Simulation summary

* TaVRu$_2$ [P4/mmm], (001) in-plane biaxial strain of -2.25%: WC density of states N(E) averaged over approximately E$_F$ ± 0.2 eV 0.832 states/eV per atom, ⟨v$_F$⟩ 4.056 10⁵ m/s
* ordered Hf$_{0.5}$Ti$_{0.5}$Se$_2$ [C2/m]: LDA calculated E$_{gap}$ 0.00 eV
* Al$_3$As$_2$Sb [P3m1]: PET-MAD-S 1.6 (machine-learned potential) bulk modulus K 61 GPa
* ordered Cd$_{0.2}$Zn$_{0.8}$S [R3m], (0001) in-plane biaxial strain of +1.2%: PET-OMAD-S (machine-learned potential) volume 20.6 A^3/atom
* Mn$_4$GaAlP$_4$ [C2/m]: PBEsol density of states N(E) averaged over approximately E$_F$ ± 0.2 eV 0.884 states/eV per atom, spin polarization ratio near the Fermi energy -30.78 %, maximum local spin moment 0.444 μ_B
* ordered Hf$_{0.25}$Zr$_{0.75}$O$_2$ [P$\bar{4}$m2], (001) in-plane biaxial strain of +1.5%: PW91 (remark: doubtful) direction-averaged hole mass m$_h$ (harmonic mean) 1.429 m0
* zinc-blende aluminum arsenide [F$\bar{4}$3m], uniaxially strained by +2.4% along [001]: CHGNet 0.3.0 (machine-learned potential) strain energy E$_s$ 0.602 meV per atom, stress along the uniaxial loading direction (positive for tension) 0.404 GPa
* Ta2O5 [Cmmm], at 7.5 GPa: PET-MAD-S 1.6 (machine-learned potential) lowest optical-branch frequency at the BZ center (negative for an imaginary mode) -58.51 cm⁻¹
* ordered Nb$_{0.5}$Ta$_{0.5}$Si [P4/mmm], in the HfTaSi$_2$ lattice: PBEsol Debye temperature from elastic constants 353.3 K
* Ni$_2$InSb [Immm]: PBE volume 16.5 A^3/atom
* Y$_2$InN$_3$ [P$\bar{3}$m1]: MACE-MPA-0 (machine-learned potential) G$_{Hill}$ 86.72 GPa, isotropic Young's modulus in the Voigt–Reuss–Hill (VRH) scheme 219.0 GPa, second-order elastic constant C$_{11}$ 284.9 GPa, second-order elastic constant C$_{12}$ 93.87 GPa, second-order elastic constant C$_{13}$ 81.64 GPa, second-order elastic constant C$_{33}$ 300.6 GPa
* tetragonal platinum monosulfide, (001) in-plane biaxial strain of +0.75%: PBE volume 19.2 A^3/atom; vs experiment: unstrained PtS (P42/mmc): volume = 18.36 Å³/atom (diffraction)
* h-magnesia: r2SCAN calculated E$_{gap}$ 3.86 eV; vs experiment: MgO (Fm-3m): band gap = 7.77 eV (reflectance)
* PbSnAs$_2$ [R3m], in the PbSnP$_2$ lattice: PBE+D3 calculated E$_{gap}$ 0.00 eV
* ordered PbS$_{0.5}$Se$_{0.5}$ [P4/nmm], (001) plane strained biaxially by +1.5%, remaining dimensions unchanged: r2SCAN conduction-band effective mass 0.17 m0
* cobalt(II) orthosilicate (Co$_2$SiO$_4$) [Fd$\bar{3}$m], uniaxially strained by -2% along [001]: MACE-MPA-0 (machine-learned potential) volume 9.9 A^3/atom; vs experiment: unstrained Co2SiO4 (Pnma): volume = 10.51 Å³/atom (55 K, diffraction)
* wurtzite AlN [P63mc], +2% uniaxial strain along [11-20]: HSE06@PBE calculated E$_{gap}$ 5.23 eV; vs experiment: unstrained AlN (2H wurtzite, P63mc): band gap = 6.3 eV (direct)
* FeCoPtNi [Pmmm], (001) in-plane biaxial strain of -1.6%: PBE longest Pt–X distance (X = first-shell neighbor) 2.617 Å, ε$_⊥$ (normal to the (001) plane) 1.601 %
* RuNi [Pm$\bar{3}$m]: PBE (remark: doubtful: the cell is unstable against strain in DFT) second-order elastic constant C$_{11}$ 219.1 GPa, second-order elastic constant C$_{12}$ 266.9 GPa, second-order elastic constant C$_{44}$ 189.2 GPa
* tellurium-I: LDA bulk modulus K 42 GPa; vs experiment: bulk modulus = 23 GPa (measurement temperature between 1 and 300 K)
* InPS$_2$Te$_2$ [C2], (001) in-plane biaxial strain of -3%: PBE+D3(BJ) unit cell dimension a 8.318 Å, cell length c 5.691 Å, mass density 4.552 g/cm3, mean nearest-neighbor separation 2.308 Å, distance from tellurium to the closest atom in its first coordination shell 2.520 Å, longest Te–X distance (X = first-shell neighbor) 2.771 Å
* zinc-blende gallium(III) nitride: RPBE calculated E$_{gap}$ 1.82 eV; vs experiment: band gap = 3.3 eV (cubic)
* Hg2SeTe [R3m], +1% biaxial strain in the (10-10) plane: Stillinger-Weber (force field) volume 31.1 A^3/atom
* α-cadmium(II) sulfate: PBE volume 13.0 A^3/atom; vs experiment: volume = 12.12 Å³/atom (diffraction)
* GaAlO$_3$ [Cm], (001) in-plane biaxial strain of +0.5%: HSE06@PBE calculated E$_{gap}$ 4.70 eV; vs experiment: GaAlO3 (alloy, R-3c): band gap = 6.45 eV (film, XPS energy-loss onset)
* Mo2SSe3 [P3m1], -1% biaxial strain in the (0001) plane: PBEsol calculated E$_{gap}$ 0.79 eV
* cubic calcium ruthenium trioxide, in the SrRuO$_3$ lattice: PBEsol magnetic moment per atom 0.37 μB per atom
* AgBiAsI [Pmc21]: SCAN (remark: doubtful: it includes the strain energy of another functional's geometry) heat of formation 0.20 eV per atom
* Au2PbS3 [Cc], -0.5% uniaxial strain along [010]: PBE+D3 conduction-band effective mass 0.36 m0
* Ru2CoNi [R-3m], -1.2% biaxial strain in the (11-20) plane: PBEsol volume 11.8 A^3/atom
* SnPtS$_4$ [P3m1], uniaxially strained by -1.6% along [11$\bar{2}$0]: PET-OMat-S+D3(BJ) (machine-learned potential) strain energy E$_s$ 2.304 meV per atom, stress along the uniaxial loading direction (positive for tension) -2.257 GPa
* GeBi2Te4, sheet: PBEsol (remark: doubtful) ionization energy 5.29 eV